When rhombohedral Ti$_2$InN(11$\bar{2}$0) surface (R$\bar{3}$m) (7.7 Å thick) is calculated with HSE (remark: doubtful: it includes the strain energy of another functional's geometry), the surface energy per unit area is 1.8 J m⁻².
We ran MACE-MPA-0 (machine-learned potential) on rhombohedral Cu$_3$Si$_2$ (R$\bar{3}$m) and found that its atomic volume is 13 A^3/atom.
We ran DFT-LDA on the (001) surface of Ag3Al (C2/c) (7.0 Å film) (remark: doubtful) and found that its density of states N(E) averaged over approximately E$_F$ ± 0.2 eV is 0.427 states/eV per atom.
When monoclinic Au$_3$Ag$_2$CuIn$_2$ (Cm) is calculated with r²SCAN, the lowest ω$_{opt}$(Γ) (< 0 if imaginary) is 22.08 cm-1.
When Sn3S2SeTe3 (R3) is calculated with MS-B86bl, the density of states N(E) averaged over approximately E$_F$ ± 0.4 eV is 0.278 states/eV per atom.
When orthorhombic Ag$_2$SnSe$_2$Te (Cmc2$_1$) is calculated with PET-OMAD-S (machine-learned potential), the atomic volume is 29 A^3/atom.
When orthorhombic Ba$_2$SrRuO$_5$ (Immm) is calculated with r²SCAN, the magnetization M is 0.1 μB per atom.
When hexagonal La$_2$CuZnSi$_2$(11$\bar{2}$0) surface (P$\bar{6}$m2) (6.2 Å thick) is calculated with HSE, the density of states N(E) averaged over approximately E$_F$ ± 0.2 eV is 0.458 states/eV per atom.
When tetragonal BaZnBiSb(100) surface (I4/mmm) (6.8 Å thick) is calculated with GGA-PBEsol, the density of states N(E) averaged over approximately E$_F$ ± 0.2 eV is 0.557 states/eV per atom.
We ran HISS on a Li atom occupying a Mo lattice site in Cr3Si-type Mo$_3$Al (1 out of 24) and found that its density of states N(E) averaged over approximately E$_F$ ± 0.4 eV is 0.369 states/eV per atom.
We ran GGA-PBEsol on a Ge atom occupying a S lattice site (site 3 of 3) in wurtzite-stannite Cu$_2$CdSiS$_4$ (6.25% Ge doping) (remark: doubtful) and found that its calculated maximum gap around the Fermi energy is 0.619 eV. When undoped Cu2CdSiS4 (Pmn21) is measured, the band gap is 2.52 eV (powder, UV/Vis/NIR diffuse reflectance).
When hexagonal Y$_3$ZnGa$_3$Ge$_2$(10$\bar{1}$0) surface (P$\bar{6}$2m) (18.3 Å thick) is calculated with vdW-DF2, the density of states N(E) averaged over approximately E$_F$ ± 0.2 eV is 0.403 states/eV per atom.
We ran r²SCAN on a neutral Pt-on-B antisite defect in orthorhombic PtNi$_2$B (Cmcm) (24-atom host supercell) and found that its mean outward displacement of first-shell atoms from the defect site is 0.216 Å and its displacement d$_{max}$ of the most displaced host atom is 0.376 Å.
When Sb substituting for S (next to 3 Cd and 1 Mg) in Mg2Cd3HgS6 (Cm) (1 in 18) is calculated with HSE, the calculated maximum gap around the Fermi energy is 0.665 eV, the total magnetization of the cell is 1 Bohr magnetons and the max. atomic spin moment m$_s$ is 0.407 Bohr magnetons.
When Ru substituting for Co (site 2 of 10) in Co10NiCu (P3m1) (10% Ru) is calculated with HSE, the density of states N(E) averaged over approximately E$_F$ ± 0.4 eV is 0.343 states/eV per atom, the spin polarization near the Fermi level is -17.59 %, the total magnetization of the cell is 19.04 Bohr magnetons and the max. atomic spin moment m$_s$ is 2.106 Bohr magnetons.
We ran HSE on Ni substituting for Co (next to 4 Co, 4 Ru and 4 Ta) in Ta2Ru3Co3 (P4mm) (1 in 12) and found that its density of states N(E) averaged over approximately E$_F$ ± 0.4 eV is 0.583 states/eV per atom.